Mg3SeTe2 [C222] by HSE06@PBE => theoretical minimum direct band gap 1.930 eV
MgGeO2 [C2/m] by HSE06@PBE => theoretical minimum direct band gap 3.929 eV
ordered MgS0.5Te0.5 [P3m1], (11-20) in-plane biaxial strain of -1.2% by PBEsol0 => theoretical minimum direct band gap 2.910 eV
greenockite (cadmium monosulfide), uniaxial strain ∥ [11-20]: +2% by PBE+D3(BJ) => theoretical minimum direct band gap 1.111 eV; vs experiment: unstrained CdS (hexagonal, P63mc): band gap = 2.42 eV
CsNC [Amm2], at the lattice parameters of CsNO by HSE03 => theoretical minimum direct band gap 6.072 eV
TiO2 [P42/nmc], on the lattice of HfO2 by GW (G₀W₀@PBE) => theoretical minimum direct band gap 3.190 eV; vs experiment: unstrained TiO2 (anatase, I41/amd): smallest direct gap = 3.5 eV
Li5AgO2S [P4/mmm] by PBE0@PBE => theoretical minimum direct band gap 4.321 eV
InGa3O6 [R3] by GLLB-SC => theoretical minimum direct band gap 3.911 eV; vs experiment: In0.5Ga1.5O3 (alloy, monoclinic beta-Ga2O3 type (dominant), C2/m): band gap = 4.55 eV (film)
rock-salt YN [Fm-3m] by DFT (LDA) (remark: doubtful: the gap is so narrow that the bands may be crossed or inverted) => theoretical minimum direct band gap 0.495 eV; vs experiment: smallest direct gap = 1.45 eV (powder, optical absorption edge)
rhombohedral diindium trioxide by DFT-PBE => theoretical minimum direct band gap 1.022 eV; vs experiment: In2O3 (Ia-3): band gap = 2.6 eV
ordered Sc0.25Al0.75N [Pm-3m] by DFT-HSE06 => theoretical minimum direct band gap 3.428 eV
rock-salt zinc monoxide, uniaxial strain ∥ [110]: -1% by PBE0@PBE => theoretical minimum direct band gap 4.463 eV; vs experiment: unstrained ZnO (P63mc): band gap = 3.3 eV (298 K)
beryllium zinc selenide (BeZnSe2) [P3m1], shear strain of +1.5% between the [0001] and [11-20] directions by revPBE => theoretical minimum direct band gap 2.231 eV
potassium silver thallium fluoride (K2AgTlF6) [Fm-3m] by PBE+D3(BJ) => theoretical minimum direct band gap 0.181 eV
ordered CdSe0.75Te0.25 [Pmm2], at the lattice parameters of Hg4Se3Te by PBEsol+D3(BJ) => theoretical minimum direct band gap 0.254 eV
copper indium aluminum oxide (Cu2InAlO4) [C2/m], (001) in-plane biaxial strain of +0.5% by DFT-r2SCAN => theoretical minimum direct band gap 1.462 eV
Cd3S2Se [P3m1] by GLLB-SC => theoretical minimum direct band gap 1.609 eV
ordered Hf0.5Zr0.5O2 [C2/m] by HSEsol => theoretical minimum direct band gap 5.974 eV
ordered AlP0.5Sb0.5 [R3m], 8 GPa by DFT-r2SCAN => theoretical minimum direct band gap 1.144 eV
ordered W0.25Mo0.75S2 [Cm] by GW (G₀W₀@PBE) => theoretical minimum direct band gap 1.911 eV
hafnium tin oxide (HfSnO4) [P4/mmm], 12 GPa by DFT-PBEsol => theoretical minimum direct band gap 0.964 eV
InAl3O6 [R-3], on the lattice of InGa3O6 by DFT-HSE06 => theoretical minimum direct band gap 4.492 eV
magnesium cadmium zinc oxide (MgCd2ZnO4) [Pm], shear strain of +3.6% between the [100] and [010] directions by RPBE => theoretical minimum direct band gap 0.723 eV
indium gallium oxide (InGaO3) [R32] by HSE06@PBE => theoretical minimum direct band gap 3.349 eV; vs experiment: InGaO3 (β-Ga2O3 type, C2/m): band gap = 3.3 eV (approximate)
B3P2Sb [Imm2] by WC => theoretical minimum direct band gap 0.759 eV
ordered Si0.5Sn0.5 [Imm2] by PBE0 => theoretical minimum direct band gap 0.926 eV
K2RbSbCl6 [Fm-3m] by HSE06@PBE => theoretical minimum direct band gap 4.171 eV
zinc-blende beryllium monosulfide [F-43m] by PBE0@PBE => theoretical minimum direct band gap 7.531 eV
ordered Ge1.5Si1.5N4 [Pm] by DFT-r2SCAN => theoretical minimum direct band gap 3.970 eV
Tl3B2Ta2NbO12 [Amm2] by DFT (LDA) => theoretical minimum direct band gap 2.214 eV
In3GaSe4 [P3m1] by PBE0 => theoretical minimum direct band gap 1.797 eV
hafnium zirconium titanium oxide (Hf2ZrTiO8) [Pmm2], 5 GPa by DFT-HSE06 => theoretical minimum direct band gap 3.848 eV